First-principles data

compound  space group  system  theory  remark  result  measured
RbCaSbI₆  P312  ε_biax = -0.75% in the (0001) plane  r2SCAN+D4  -  elastic strain energy 0.383 meV/atom; average in-plane stress (tensile positive) -0.160 GPa  -
ordered Mg₀.₄Cd₀.₆S  R3m  ε_biax = -0.75% in the (0001) plane  PBEsol  -  calculated VBM–CBM gap 1.58 eV  -
RuPdGa2  Fm-3m  -  PBEsol  -  θ_D from elastic constants 332.0 K  -
Mg₂HgP₂  P3m1  -  GLLB-SC  doubtful  conduction-band effective mass 0.26 m_0  -
Zr₂NiZn  P4/mmm  -  r2SCAN  -  lowest optical-branch frequency at the BZ center (negative for an imaginary mode) 71.29 1/cm  -
InAl3P2Sb2  P-4m2  on the lattice of InGa3P2Sb2  LAK  -  calculated E_g^dir 1.529 eV  -
NaAg2BiBrCl5  P1  -  r2SCAN  -  mean Cl–neighbor distance (4 nearest neighbors) 2.789 Å  -
MoPt2-type VPt₂  Immm  ε_biax = +1% in the (001) plane  MEAM (force field)  -  lowest optical-branch frequency at the BZ center (negative for an imaginary mode) 114.5 1/cm  -
CaSiN₂  I-42d  -  r2SCAN+rVV10  -  harmonic mean of the directional hole effective masses 1.292 m_0  -
GaAlNP  Pmc2₁  -  PET-OMAD-S (machine-learned potential)  -  lowest optical-branch frequency at the BZ center (negative for an imaginary mode) 101.8 1/cm  -
Ta₂SiC  Imm2  constrained to the W₂SiC lattice  HSE06  -  density of states N(E) averaged over approximately E_F ± 0.2 eV 0.181 states/eV per atom; mean Fermi speed 4.118 10⁵ m/s  -
Ba₄Hg₂BiAsSb₂  Pm  -  HSE06  doubtful  harmonic mean of the directional hole effective masses 0.301 m_0  -
ordered Cs₀.₈K₀.₂F  I4  -  optB88-vdW  doubtful  harmonic mean of the directional hole effective masses 2.040 m_0  -
Rb₃YCl₆  R-3  -  r2SCAN  -  total (electronic + ionic) dielectric constant 5.8  -
InGeTe₃  P-31m  -  r2SCAN+D3(BJ)  doubtful  conduction-band effective mass 0.39 m_0  -
OsOCl₂  Immm  -  HISS+SOC  -  density of states N(E) averaged over approximately E_F ± 0.2 eV 0.177 states/eV per atom; mean Fermi speed 10.05 10⁵ m/s  -
Hf₂N₂Se  P-3m1  -  r2SCAN  -  calculated density 10.29 g/cm^3; ⟨d_NN⟩ 2.283 Å; lattice parameter along the a axis 3.611 Å; c 6.631 Å; ⟨d_NN⟩ (Hf site, 4-fold coordination) 2.136 Å  -
Ba2RhPd  R3m  +2.25% uniaxial strain along [1-100]  r2SCAN  -  lattice parameter along the a axis 4.556 Å; c 26.05 Å; calculated density 5.241 g/cm^3; ⟨d_NN⟩ 2.929 Å; d_min(Ba–first shell) 3.262 Å; longest center-to-vertex distance in the Ba coordination polyhedron 3.361 Å  -
zinc-blende HgTe  -  -  PBEsol  -  average volume per atom 34.5 Å3/atom  volume = 34.01 Å³/atom (diffraction)
BaAu₂P₄  Fddd  +2% biaxial strain in (010), no Poisson relaxation  HISS  -  calculated VBM–CBM gap 0.81 eV  -
InAl₂PAs₂  Imm2  P = 2 GPa  PET-MAD-S 1.6+D3(BJ) (machine-learned potential)  -  directionally averaged lattice thermal conductivity κ_L at 300 K 26.07 W/(m K); directionally averaged lattice thermal conductivity at 300 K without isotope scattering 26.11 W/(m K)  -
CsRb2PF6  R3  -  CAM-B3LYP  -  c33 17.84 GPa; c44 1.69 GPa; Voigt-Reuss-Hill Poisson ratio ν_VRH 0.395; longitudinal sound velocity v_l (polycrystalline) 2.029 km/s; isotropic aggregate V_S 0.846 km/s; θ_D from elastic constants 101.9 K  -
Ca2Ga4Se5S3  P1  -  r2SCAN  doubtful  harmonic mean of the directional hole effective masses 0.659 m_0  -
VWP2  P-3m1  -  HSE06  without LO-TO splitting  highest optical phonon frequency at Γ 469 1/cm  -
HfZr₂O₆  P-31m  -  LDA  doubtful  conduction-band effective mass 1.05 m_0  -
In₃Al₂P₃As₂  Imm2  ε_biax = +1% in the (001) plane  PET-MAD-S 1.6 (machine-learned potential)  -  average volume per atom 24.8 Å3/atom  -
Hf3NbRh2  P4/mmm  -  PBEsol  -  lowest optical-branch frequency at the BZ center (negative for an imaginary mode) 66.53 1/cm  -
NbS₂  R-3m  -  rVV10  -  average volume per atom 20.4 Å3/atom  -
Ni₄AgAl₅  P4/mmm  -  AM05  -  E_form -0.56 eV atom⁻¹  -
InGaAs₂O₈  P-1  -  MACE-MPA-0 (machine-learned potential)  -  average volume per atom 10.6 Å3/atom  -
BeHgCdTe₃  Imm2  constrained to the BeHgZnTe₃ lattice  PBEsol  without LO-TO splitting  highest optical phonon frequency at Γ 451 1/cm  -
ordered GaP₀.₈As₀.₂  R3m  constrained to the Ga₅P₄Sb lattice  PBEsol  -  lowest optical-branch frequency at the BZ center (negative for an imaginary mode) 51.72 1/cm  -